formula	space group	system	method	remark	result	experiment
Pb$_2$SSe	Fd$\bar{3}$m, #227	-	MS2	-	hole effective mass (harmonic mean over directions) 0.112 m0	-
Cs2Sn2Cl3Br3	P4mm	-	DFT (r2SCAN)	-	hole effective mass (harmonic mean over directions) 0.085 m0	-
MgZn$_4$S$_5$	R3m, #160	-	DFT (r2SCAN)	-	cell length a 3.843 angstrom; lattice parameter c 47.24 angstrom; calculated density 3.679 g/cc; mean nearest-neighbour (NN) spacing 2.342 angstrom; shortest center-to-vertex distance in the Zn coordination polyhedron 2.330 angstrom; maximum first-shell Zn–neighbour separation r$_{max}$ 2.350 angstrom	-
BN (boron nitride)	Fmm2, #42	-1% uniaxial strain along [010]	DFT (LDA)	without LO-TO splitting	ω$_{max}$(Γ) 1380 cm⁻¹	unstrained BN (hexagonal, AA' stacking, P63/mmc): highest zone-centre phonon 1366 cm⁻¹ (Raman spectroscopy)
HfSeTe	-	sheet, +3% biaxial strain in its plane	DFT (PBEsol)	-	mean nearest-neighbour (NN) spacing 2.743 angstrom; thickness excluding van der Waals radii 3.233 angstrom; shortest center-to-vertex distance in the Se coordination polyhedron 2.669 angstrom; maximum first-shell Se–neighbour separation r$_{max}$ 2.669 angstrom	-
AlTaO$_4$ (aluminum tantalate)	I4$_1$/a, #88	-	DFT (PBEsol)	doubtful: it includes the strain energy of another functional's geometry	formation energy per atom -2.9 eV/atom	-
AgSn	P3m1, #156	-	rSCAN	-	cell volume per atom 22 Å^3/atom	-
SnSiO$_4$	P2, #3	at 4.5 GPa	DFT (PBE)	-	cell volume per atom 13 Å^3/atom	-